Computed values

[DFT (PBEsol)] trivanadium silicide (P6₃/mmc): theoretical VBM–CBM gap = 0.00 eV; vs measured: V3Si (Pm-3n): band gap = 0 eV (a metal, no gap)
[HSE06@PBE] tetragonal CsAuCl3 perovskite (I4/mmm), +1.6% uniaxial strain along [001]: theoretical VBM–CBM gap = 1.12 eV
[SevenNet-0 (machine-learned potential)] SrAl₂ZrO₆ (R32): average volume per atom = 10.5 Å3/atom
[HSE06@PBE] pyrochlore cadmium pyrotantalate, biaxial ε_∥ = +1.5%, (001) plane: theoretical smallest valence-to-conduction band gap at the same k-point = 3.922 eV